We ran DFT-PBEsol on tetragonal AlFeLa2O6 [P4/mmm] and found that its D(E) averaged from about 0.2 eV below to about 0.2 eV above EF is 0.250 states/eV per atom, its DOS spin polarization near EF is -56.74 % and its largest local magnetic moment (spin contribution) is 1.941 μB.
When a sheet of MoSeTe is calculated with PBE+SOC (remark: doubtful: the gap is so narrow that the bands may be crossed or inverted), the calculated minimum direct band gap is 0.082 eV.
When cubic niobium mononitride (NbN) [Fm-3m] is calculated with PW91, the atomic volume is 10.8 Å^3/atom. In the lab, it shows a volume of 10.47 Å³/atom (diffraction).
When rhombohedral Na2NbO6Ta [R3] ((0001) biaxial strain, ε = +0.75%) is calculated with DFT-PBE, the atomic volume is 13.5 Å^3/atom.
We ran DFT-r2SCAN on 8H-zinc sulphide [P6_3mc] ((0001) biaxial strain, ε = +0.8%) and found that its atomic volume is 19.8 Å^3/atom. Measurements on unstrained ZnS (8-layer polytype, P63mc) find a volume of 19.71 Å³/atom (diffraction).
We ran DFT-PBEsol on orthorhombic iron orthoniobate (FeNbO4) [Cmmm] (+2% biaxial strain in (001), no Poisson relaxation) (remark: not the ground state) and found that its mean nearest-neighbor separation is 2.002 angstrom, its minimum first-shell distance around Nb is 1.998 angstrom and its distance from niobium to the furthest atom in its first coordination sphere is 2.003 angstrom.
When Sn4S2TeSe [Pm] (at 6 GPa) is calculated with DFT-HSE06, the calculated minimum direct band gap is 0.790 eV.
When Na2CO3 [C2/m] is calculated with DFT-r2SCAN (remark: doubtful), the hole effective mass mh* harmonically averaged over directions is 3.039 m0.
When Sr5Ti4CrO15 [Cmmm] is calculated with PBE+U, the largest local magnetic moment (spin contribution) is 2.370 μB.
When orthorhombic ordered Sn0.25Ge0.75Te [Cmmm] is calculated with DFT-PBE, the formation energy from the elements is -0.12 eV atom⁻¹.
We ran MACE-MPA-0 (machine-learned potential) on rhombohedral ordered Mg0.4Zn0.6Te [R3m] and found that its formation energy from the elements is -0.65 eV atom⁻¹.
We ran DFT-PBE on orthorhombic C3Nb2Ta [Immm] (remark: doubtful: it includes the strain energy of another functional's geometry) and found that its formation energy from the elements is -0.63 eV atom⁻¹.
When trigonal CNNb2 [P-3m1] (P-3m1 atomic arrangement with 25% mixed pairs) is calculated with PET-OMat-S (machine-learned potential), the atomic volume is 11.1 Å^3/atom.
When Ga3AlN2P2 [Cm] (+1.5% shear strain between [010] and [100]) is calculated with WC, the D(E) averaged from about 0.2 eV below to about 0.2 eV above EF is 0.086 states/eV per atom, the total energy per atom referenced to zero strain is 0.497 meV atom⁻¹ and the τ is 0.683 GPa.
When orthorhombic CoFe2Ni5 [Pmmm] ((100) biaxial strain, ε = -0.8%) is calculated with MEAM (force field), the total energy per atom referenced to zero strain is 1.283 meV atom⁻¹ and the average in-plane normal stress (+ tensile, − compressive) is -2.295 GPa.
We ran AM05 on hexagonal NPt3 [P6_322] and found that its D(E) averaged from about 0.2 eV below to about 0.2 eV above EF is 0.414 states/eV per atom.